{"formula": "AuCuTe", "sg": "Cmcm", "xc": "PBEsol", "calculated band gap [eV]": 0.00}
{"formula": "L11 CuPt", "case": "-1.5% uniaxial strain along [11-20], other dimensions held", "xc": "r2SCAN+rVV10", "calculated band gap [eV]": 0.00}
{"formula": "Al4Au3La2Ge", "sg": "P-4m2", "case": "-2% uniaxial strain along [100]", "xc": "HSE12+SOC", "calculated band gap [eV]": 0.00}
{"formula": "PtSnS2Se2", "sg": "Pm", "case": "on the lattice of TiPtS2Se2", "xc": "HSE12s", "calculated band gap [eV]": 1.07}
{"formula": "AuAl", "sg": "P21/m", "case": "+1.5% uniaxial strain along [001], other dimensions held", "xc": "mBEEF", "calculated band gap [eV]": 0.00, "experiment": "unstrained AuAl (monoclinic B31, P21/m): band gap = 0 eV (metallic, no gap)"}
{"formula": "Sn2TeSe", "sg": "P-6m2", "xc": "BEEF-vdW", "calculated band gap [eV]": 0.00}
{"formula": "Sr2InBiO2Te3", "sg": "Cm", "xc": "HSE12s", "calculated band gap [eV]": 0.75}
{"formula": "C10H6As4Te4", "sg": "Fmmm", "xc": "r2SCAN+D3(BJ)", "calculated band gap [eV]": 0.52}
{"formula": "BiBa4O6", "sg": "R-3c", "case": "+1.2% biaxial strain in the (10-10) plane", "xc": "r2SCAN+D3(BJ)-ATM", "calculated band gap [eV]": 0.00}
{"formula": "GeH2ClI", "sg": "Pna2_1", "xc": "r2SCAN+D3(BJ)", "calculated band gap [eV]": 3.80}
{"formula": "elpasolite caesium silver bismuth bromide", "case": "+2.4% biaxial strain in the (001) plane", "xc": "SCAN", "calculated band gap [eV]": 1.35, "experiment": "unstrained Cs2AgBiBr6 (cubic double perovskite, Fm-3m): band gap = 2.22 eV (powder, UV-Vis absorption)"}
{"formula": "MgZrRuRh", "sg": "P4/nmm", "xc": "AM05", "calculated band gap [eV]": 0.00}
{"formula": "TmCd3", "sg": "Pm-3m", "xc": "rMS-RPBEl", "calculated band gap [eV]": 0.00}
{"formula": "WTeO6", "sg": "P3", "xc": "HSE06", "calculated band gap [eV]": 3.53}
{"formula": "ZnLa2BaS5", "sg": "I4/mcm", "xc": "HSE06", "calculated band gap [eV]": 2.35}
{"formula": "Ni2Pt2GeSi", "sg": "P4mm", "xc": "HSE06", "calculated band gap [eV]": 0.00}
{"formula": "Ca2Al2O5", "sg": "Ima2", "case": "at 8 GPa", "xc": "MGGAC", "calculated band gap [eV]": 4.82}
{"formula": "tellurium(VI) oxide", "sg": "Ama2", "xc": "MN12-SX", "calculated band gap [eV]": 3.01, "experiment": "TeO3 (VF3-type rhombohedral (phase I, beta-TeO3), R-3c): band gap = 3.25 eV (powder)"}
{"formula": "Ca2FeO3Br", "sg": "P4/nmm", "xc": "rVV10", "remark": "not the ground state", "calculated band gap [eV]": 0.00}
{"formula": "Hg7MgTe8", "sg": "I-42m", "xc": "r2SCAN", "calculated band gap [eV]": 0.00}
{"formula": "CdCa2O3", "sg": "P-3m1", "case": "on the lattice of Ca2MgO3", "xc": "PBEsol+D3(BJ)", "calculated band gap [eV]": 2.97}
{"formula": "LaYScAlO6", "sg": "R3", "xc": "HSE06", "calculated band gap [eV]": 6.27}
{"formula": "Sn3As4", "sg": "P-43m", "case": "at 3 GPa", "xc": "GW (G0W0@PBEsol)", "calculated band gap [eV]": 0.83}
{"formula": "CdHgZn2Te2Se2", "sg": "P1", "xc": "DD-RSH-CAM", "calculated band gap [eV]": 1.50}